Simulation summary

Task: estimate the DFT (PBE) result for α-Ge.
Answer: compression modulus 61 GPa
Experimentally, it has a bulk modulus of 74.9 GPa (diamond, 0 K).

Task: estimate the PBE+D3(BJ) result for Cu2BiSbS4 [P21/m].
Answer: volume 20.7 Å3/atom

Task: estimate the PBE0@PBE result for Ge₄STeSe₂ [Pm, No. 6] (-0.5% biaxial strain parallel to (001)).
Answer: computed minimum direct band gap 1.827 eV

Q: What does PET-MAD-S 1.6 (machine-learned potential) give for In₂ZnSe₄ [Aem2, No. 39] (-1.2% biaxial strain parallel to (001))?
A: The volume is 27.1 Å3/atom.
As measured, unstrained In2ZnSe4 (I-4) has a volume of 26.60 Å³/atom (diffraction).

Task: estimate the DFT (PBE) result for ordered Zr₀.₅Ti₀.₅O₂ [P2₁, No. 4].
Answer: computed minimum direct band gap 2.664 eV
Experiment gives Zr0.5Ti0.5O2 (alloy, Pbcn) a band gap of 3.65 eV (diffuse reflectance at room temperature).

Task: estimate the revPBE result for Fe₂OSe [R3̄m, No. 166] (cell parameters taken from Cd₂OSe).
Answer: electronic DOS in a window of about ±0.2 eV centered on the Fermi energy 0.843 states/eV per atom, mean Fermi speed 1.660 10⁵ m/s, spin polarisation near the Fermi level -55.46 % and largest local magnetic moment (spin contribution) 3.546 μ_B

Q: What does DFT (LDA) give for AlGaY₂N₄ [Cmmm, No. 65]?
A: The volume is 12.1 Å3/atom.

Q: What does DFT (PBEsol) give for WTi [Pm3̄m, No. 221] (uniaxial [111] strain of -1.2%) (remark: without LO-TO splitting)?
A: The top zone-centre optical mode is 254 cm-1.

Task: estimate the PET-OMAD-S (machine-learned potential) result for PtRu₃ [Imm2, No. 44].
Answer: volume 13.7 Å3/atom

Q: What does LAK give for Cr₃Ge [Pm3̄n, No. 223]?
A: The electronic DOS in a window of about ±0.2 eV centered on the Fermi energy is 0.694 states/eV per atom.

Q: What does DFT (PBEsol) give for NbBiK₂O₆ [P4/mmm, No. 123]?
A: The volume is 13.6 Å3/atom.

Q: What does DFT (PBEsol) give for a freestanding sheet of InSe (εyy = +2.4%, other strain components zero, y in-plane and ⊥ shortest lattice vector)?
A: The me* is 0.17 m_0.

Task: estimate the PBE+D3(BJ) result for Al₂ZnSiO₆ [P3̄m1, No. 164] (3 GPa).
Answer: volume 9.9 Å3/atom

Q: What does DFT (PBEsol) give for Ga₈PAs₆Sb [Pmm2, No. 25] (+1% biaxial strain parallel to (001))?
A: The volume is 23.3 Å3/atom.

Q: What does SCAN give for B1 ScAs?
A: The volume is 20.4 Å3/atom.
In experiments on it, the volume is 20.39 Å³/atom (diffraction).

Task: estimate the EAM (force field) result for α-Ti [P63/mmc].
Answer: minimum optical phonon frequency ω_min at the Γ point (imaginary modes negative) 148.0 cm-1

Task: estimate the DFT (LDA) result for Ag₃SBr [R3, No. 146].
Answer: computed minimum direct band gap 0.685 eV

Q: What does DFT (PBE) give for Hf₂Si₃C₅ [R3m, No. 160] (+3% biaxial strain parallel to (0001))?
A: The me* is 0.72 m_0.

Task: estimate the DFT (LDA) result for NaAlSi [P4/nmm] (+1.5% uniaxial strain along [001]).
Answer: electronic DOS in a window of about ±0.2 eV centered on the Fermi energy 0.150 states/eV per atom, strain energy per atom 0.943 meV/atom and uniaxial stress (tension positive) 0.921 GPa

Task: estimate the GW (G0W0 from PBE) result for K₂SeBr₆ [Fm3̄m, No. 225] (2 GPa).
Answer: computed minimum direct band gap 2.770 eV

Q: What does DFT (r2SCAN) give for Al₂Mo₃Ti₃C₄ [P3̄m1, No. 164] (12 GPa)?
A: The computed bandgap is 0.00 eV.

Task: estimate the PBE+D3(BJ) result for HfTaSe4 [P2/m] (-1.2% biaxial strain in the (100) plane).
Answer: unit cell dimension a 6.122 angstrom, unit-cell parameter b 3.520 angstrom, c 6.121 angstrom, crystallographic density Dx 8.502 g/cm^3, average nearest-neighbor distance 2.606 angstrom and d_min(Se–first shell) 2.597 angstrom

Q: What does DFT (PBE) give for ordered Sc₀.₆Al₀.₄N [C2/m, No. 12]?
A: The ε(0) is 108.6.

Task: estimate the MACE-MPA-0 (machine-learned potential) result for HfGe₃O₈ [Immm, No. 71].
Answer: volume 10.5 Å3/atom

Task: estimate the EAM (force field) result for Mo₂W₅ [Fmmm, No. 69] (+2.25% equibiaxial strain in (100), other strain components zero).
Answer: strain energy per atom 32.87 meV/atom and mean in-plane stress σ∥ (positive = tensile) 13.96 GPa

Q: What does PBE+D3(BJ) give for Pb3GeSn2 [Imm2]?
A: The ΔEf is 0.23 eV per atom.

Q: What does DFT (PBEsol) give for CoIr₃ [Cmmm, No. 65] (+1.5% biaxial strain parallel to (001))?
A: The unit cell dimension a is 5.387 angstrom, the unit-cell parameter b is 7.601 angstrom, the c is 2.656 angstrom, the crystallographic density Dx is 19.41 g/cm^3, the average nearest-neighbor distance is 2.656 angstrom and the d_min(Co–first shell) is 2.656 angstrom.

Q: What does GLLB-SC give for a sheet of CuAlI4 (-0.5% biaxial strain in its plane)?
A: The me* is 0.54 m_0.

Task: estimate the GW (G0W0 from PBE) result for wurtzite MgTe [P63mc] (+3% biaxial strain in the (10-10) plane).
Answer: computed minimum direct band gap 3.352 eV
As measured, unstrained MgTe (β, wurtzite, P63mc) has a band gap of 3.49 eV (direct).

Q: What does DFT (PBEsol) give for K₂Sb₂Al₂O₇ [P3̄m1, No. 164] ([11̄00], [0001] shear strain component = +2.4%)?
A: The average nearest-neighbor distance is 1.955 angstrom, the d_min(K–first shell) is 2.846 angstrom and the maximum distance from K to its first-shell neighbors is 3.004 angstrom.

Task: estimate the DFT (PBE) result for CuO [P4₂/mmc, No. 131].
Answer: volume 11.2 Å3/atom
In the lab, CuO (C2/c) shows a volume of 10.11 Å³/atom (diffraction).

Q: What does SevenNet-l3i5 (machine-learned potential) give for CoCu [Pm-3m]?
A: The total energy with respect to the Cm structure is 157.8 meV/atom.